{"compound": "lithium tetrahydridoberyllate", "space_group": "No. 148", "method": "r2SCAN", "volume [Å³ per atom]": 9.0, "observed": "Li2BeH4 (P21/c): volume 8.76 Å³/atom (293 K, diffraction)"}
{"compound": "AgGdO4Ti", "space_group": "No. 62", "method": "r²SCAN+U", "volume [Å³ per atom]": 15.1}
{"compound": "NaLiGeO3", "space_group": "C2", "method": "PBE", "volume [Å³ per atom]": 13.0}
{"compound": "Al6TiV", "space_group": "No. 123", "method": "PBE", "volume [Å³ per atom]": 15.3}
{"compound": "Mn5VN4", "space_group": "Cmmm", "method": "r2SCAN", "volume [Å³ per atom]": 10.6}
{"compound": "BiNa3O4", "space_group": "No. 13", "method": "r2SCAN", "volume [Å³ per atom]": 12.9, "observed": "volume 13.08 Å³/atom (diffraction)"}
{"compound": "Ba2FeO6Os", "space_group": "No. 12", "method": "r²SCAN+U", "volume [Å³ per atom]": 14.8}
{"compound": "GaPtSr", "space_group": "No. 62", "method": "r2SCAN", "volume [Å³ per atom]": 21.9}
{"compound": "LaPdSb", "space_group": "No. 194", "method": "r2SCAN", "volume [Å³ per atom]": 25.6}
{"compound": "ZrBe2Si2", "space_group": "P-3m1", "system": "no spin", "method": "r2SCAN", "volume [Å³ per atom]": 14.8}
{"compound": "CuF2Li", "space_group": "No. 166", "method": "r2SCAN", "volume [Å³ per atom]": 10.4}
{"compound": "K2LiLuP2", "space_group": "No. 72", "method": "r²SCANh", "volume [Å³ per atom]": 26.8}
{"compound": "AlF6Li2Na", "space_group": "No. 86", "method": "r2SCAN", "volume [Å³ per atom]": 9.7}
{"compound": "CoNi5", "space_group": "No. 155", "method": "r2SCAN", "volume [Å³ per atom]": 10.5}
{"compound": "La2ReRuSi2", "space_group": "No. 115", "method": "r2SCAN", "volume [Å³ per atom]": 22.0}
{"compound": "KSb(BF4)F3", "space_group": "Pmn21", "method": "PBE", "volume [Å³ per atom]": 21.8}